- Ca<sub>4</sub>PdO<sub>6</sub> (space group R-3c, #167), S substitutional on O (S<sub>O</sub>), 1/24 substitution: r²SCAN energy of substitution 2.81 eV
- Pt<sub>3</sub>O<sub>4</sub> (space group Pm-3n, #223), (111) face, 8.1 Å thin film: r²SCAN E<sub>surf</sub> 1.74 J/m²
- CdZn<sub>5</sub>Se<sub>6</sub> (space group C222, #21): HSE06 calculated max. energy gap near E<sub>F</sub> 2.215 eV, calculated energy of the lowest unoccupied state relative to the highest occupied state 2.215 eV; vs experimental value: CdZn5Se6 (alloy, F-43m): band gap 2.43 eV (295 K, free-exciton photoluminescence)
- LiMnSb (space group P4/nmm), S substituting for Sb, 1 in 8: SOGGA (remark: doubtful) total spin moment m<sub>s</sub> of the cell 0.002 Bohr magnetons, highest spin magnetic moment among all atomic sites 3.852 Bohr magnetons
- NiAg<sub>2</sub>Al<sub>5</sub> (space group R3m, #160), (11-20) face, 5.7 Å thin film: PBEsol (remark: doubtful: the cells may differ in a second way, such as a distortion that only some of them made, so their differences needn't come from the stated change) mean nearest-neighbour distance 2.560 Å
- Bi<sub>2</sub>Se<sub>3</sub>O<sub>10</sub> (space group C2/c, #15), Ni substitutional on Se (Ni<sub>Se</sub>) (3-fold site), 1/6 substitution: HSE06 calculated max. energy gap near E<sub>F</sub> 1.704 eV, calculated energy of the lowest unoccupied state relative to the highest occupied state 1.608 eV, total spin moment m<sub>s</sub> of the cell 4 Bohr magnetons, highest spin magnetic moment among all atomic sites 1.934 Bohr magnetons
- In<sub>2</sub>Ga<sub>2</sub>AlN<sub>5</sub> (space group C2, #5): PBEsol electron effective mass m* 0.12 m_0
- WCr<sub>5</sub> (space group C2/m, #12), (110) face, 11.0 Å thin film: PBEsol work function 4.24 eV
- Ta<sub>3</sub>Nb<sub>5</sub>P<sub>8</sub> (space group Cm, #8), neutral missing P atom (v<sub>P</sub>) (site 4 of 8), 32-atom supercell, elemental reference states: HSE06 (remark: doubtful: it includes the strain energy of another functional's geometry) formation enthalpy 4.77 eV
- NiPtBi<sub>2</sub> (space group P-3m1, #164), (10-10) face, 11.1 Å thin film: r²SCAN work function 4.20 eV
- MgAgBi (space group P4/nmm): PET-OMat-S (machine-learned potential) average volume per atom 24.3 Å^3/atom
- BaZrP<sub>2</sub> (space group R-3m, #166), (11-20) face, 7.8 Å thin film: HSE06 (remark: doubtful: it includes the strain energy of another functional's geometry) E<sub>surf</sub> 0.76 J/m²
- Mg2Zn3S5 (space group Imm2): r2SCAN0 calculated max. energy gap near E<sub>F</sub> 4.701 eV, calculated energy of the lowest unoccupied state relative to the highest occupied state 4.701 eV
- Sr4Li4Cu3AgO8 (space group Pm): HSE06 mean Cu–neighbor distance (2 nearest neighbors) 1.836 Å, mean Ag–neighbor distance (2 nearest neighbors) 2.129 Å
- Rh3Ni (space group Pm-3m), (111) surface, 4.3 Å film: r²SCAN (remark: doubtful) mean density of states in a window of roughly ±0.2 eV centred on E<sub>F</sub> 1.258 states/eV per atom
- ScSeCl (space group Pmmn, #59): rVV10 E<sub>form</sub> -1.97 eV atom⁻¹
- CrPd5P (space group P4/mmm), neutral Cr interstitial, 28-atom cell: PBEsol+DMFT largest lasting magnetic moment of any d shell in the paramagnetic regime 4.314 Bohr magnetons, maximum instantaneous local moment of a d shell 4.405 Bohr magnetons
- HfTe2 (space group R-3m): rev-vdW-DF2 average volume per atom 30.9 Å^3/atom
- Hf<sub>4</sub>SbAsP<sub>2</sub> (space group P-6m2, #187): PET-OMAD-S (machine-learned potential) bulk modulus K 131 GPa
- NbRh (space group P2/m, #10): LDA mean density of states in a window of roughly ±0.2 eV centred on E<sub>F</sub> 0.992 states/eV per atom
- AgAu<sub>7</sub>CuSn<sub>2</sub> (space group Cm, #8): HSE06 average volume per atom 18.8 Å^3/atom
- Cs<sub>2</sub>Bi<sub>2</sub>O<sub>5</sub> (space group P1, #1): PBEsol E<sub>form</sub> -1.26 eV atom⁻¹
- Ca<sub>3</sub>Pt<sub>2</sub>Ga<sub>9</sub> (space group C2/m, #12), neutral Ca on the Pt site (Ca<sub>Pt</sub>), 28 atoms/cell: r²SCAN average outward relaxation of the first-neighbor shell around the defect 0.108 Å, max. displacement of host atoms 0.646 Å
- Sr<sub>4</sub>Cd<sub>2</sub>Bi<sub>3</sub>Sb (space group Cm, #8): vdW-DF-cx (remark: doubtful: it includes the strain energy of another functional's geometry) energy of mixing ΔE<sub>mix</sub> (reference states: Sr<sub>2</sub>CdSb<sub>2</sub> and Sr<sub>2</sub>CdBi<sub>2</sub>, both in space group Cmc21) -0.457 meV per atom